First-principles data

1. AlGaSb2 (R3m, #160), (11-20)-oriented surface, 4.4 Å thick: PBE+D3(BJ) (remark: doubtful: it includes the strain energy of another functional's geometry) specific surface energy 0.59 J/m^2
2. CuSn, (10-10)-oriented slab, thickness ~7 Å, Au replacing the outermost Sn atoms: GGA-PBEsol average distance from each atom to its closest neighbor 2.517 angstrom, nearest-neighbour separation between a substitutional atom and the host film 2.526 angstrom
3. MgTe (F-43m), neutral H interstitial, 32-atom cell: GGA-PBE maximum displacement of a host atom from its unrelaxed position 0.689 angstrom
4. TiHfSr2O6 (I4/m, #87), (100)-oriented surface, 8.4 Å thick: GGA-PBEsol ionization potential 6.16 eV
5. TaVRu2 (P4/mmm), (110) surface, 6.2 Å film: GGA-PBEsol WF 4.76 eV
6. PtRu3O8 (Cmmm, #65), N substitutional on O (site 2 of 3), 12.5% N-doped: GGA-PBE (remark: doubtful: the average over energy may be far from the value at the Fermi level itself, and can even change the other way) near-Fermi-level density of states (DOS, window half-width ≈ 0.4 eV) 0.530 states/eV per atom
7. AlInO3 (R3c, #161), (11-20)-oriented surface, 5.2 Å thick: GGA-PBE EA 4.71 eV
8. YInN2 (R-3m), (11-20) surface, 5.2 Å film: GGA-PBE WF 3.63 eV
9. MgCaC4 (Cm, #8), (010)-oriented surface, 5.5 Å thick: PBEsol+D3 (remark: doubtful: it includes the strain energy of another functional's geometry) specific surface energy 0.77 J/m^2
10. AuPtTi2 (P4/mmm, #123): GGA-PBE (remark: doubtful) mean Fermi speed 3.230 10⁵ m/s
11. Pt4SiGe (I41/amd): PET-OMat-S (machine-learned potential) bulk modulus B 185 GPa
12. BiPdHf (I4mm, #107): GGA-PBE elastic constant C13 67.89 GPa, elastic constant C33 94.08 GPa, elastic constant C44 24.81 GPa, ν_H 0.366, speed of sound (longitudinal, polycrystalline) 3.106 km s⁻¹, shear sound speed (polycrystalline) 1.426 km s⁻¹
13. CuCaP (P63/mmc, #194), Pd substitutional on Cu, 1 out of 8: r²SCAN (remark: doubtful: the average over energy may be far from the value at the Fermi level itself, and can even change the other way) near-Fermi-level density of states (DOS, window half-width ≈ 0.4 eV) 0.118 states/eV per atom
14. Cr5Te8 (C2/m), Mn substituting for Cr (7-fold site), 1 in 10: PET-OMat-S (machine-learned potential) substitution energy E_sub -0.08 eV
15. ScInGa2Se6 (P-3m1), As substituting for Se (next to 3 Ga), 1 in 18: GGA-PBE near-Fermi-level density of states (DOS, window half-width ≈ 0.4 eV) 0.289 states/eV per atom
16. Cd2PCl (P3m1, #156), (11-20)-oriented surface, 6.4 Å thick: LDA theoretical direct gap E_g,dir 0.997 eV
17. InZr2C MAX phase (P63/mmc, #194): r²SCAN near-Fermi-level density of states (DOS, window half-width ≈ 0.4 eV) 0.298 states/eV per atom
18. VMoS4 (P-6m2, #187), Bi substitutional on Mo, 1 out of 4: SevenNet-0 (machine-learned potential) (remark: doubtful: it includes the strain energy of another functional's geometry) substitution energy E_sub 4.76 eV
19. SnO (tin monoxide) (Pmn21, #31), neutral Sn monovacancy, (010) biaxial strain ε = +2.4%, 32-atom cell, Sn-rich limit: r²SCAN (remark: doubtful: it includes the strain energy of another functional's geometry) formation enthalpy 3.33 eV
20. Hg2Th (P63/mmc, #194): PET-OMat-S (machine-learned potential) volume per atom 26.2 Å3/atom; vs measured: volume = 24.96 Å³/atom (diffraction)
21. Zn5Mg2O7 (R3m, #160), Cu substitutional on Zn (site 5 of 5), 1 out of 15: GGA-PBE substitution energy E_sub 2.53 eV
22. CdTe (cadmium telluride), (110)-oriented surface, 4.7 Å thick: LDA (remark: doubtful: it includes the strain energy of another functional's geometry) specific surface energy 0.29 J/m^2
23. cubic BAs (F-43m), (110) surface, 11.9 Å film: LDA ionization potential 5.25 eV
24. Hg3O2Cl2 (P21/c, #14), (001)-oriented surface, 12.8 Å thick: GGA-PBE (remark: doubtful: the cells may differ in a second way, such as a distortion that only some of them made, so their differences needn't come from the stated change) specific surface energy 0.01 J/m^2
25. In3AlP3As (P3m1), Si substituting for P (next to 1 Al and 3 In), 16.7% Si: LDA (remark: doubtful) total magnetic moment per cell 0.098 μB, maximum spin magnetic moment on a single atom 0.031 μB
26. PbCd (R-3m, #166), (11-20)-oriented surface, 6.8 Å thick: GGA-PBEsol WF 3.79 eV
27. anti-CdCl2-type cesium oxide (R-3m, #166), (11-20)-oriented surface, 6.2 Å thick: TPSS ionization potential 2.23 eV
28. KRbH2 (R-3m, #166), Na substitutional on K, 1 out of 7: PET-OMat-S (machine-learned potential) substitution energy E_sub 0.31 eV
29. ZnMgSi2As4 (I-4, #82): PET-OMat-S+D3(BJ) (machine-learned potential) bulk modulus B 69 GPa
30. FeCdO2 (I4122, #98): PET-OMat-S (machine-learned potential) volume per atom 14.6 Å3/atom
31. MnP-type NiSi (Pnma): AM05 near-Fermi-level density of states (DOS, window half-width ≈ 0.2 eV) 0.257 states/eV per atom
32. SnSeS (Imma, #74): GGA-PBE mean nearest-neighbour (NN) distance of selenium for a coordination number of 3 2.736 angstrom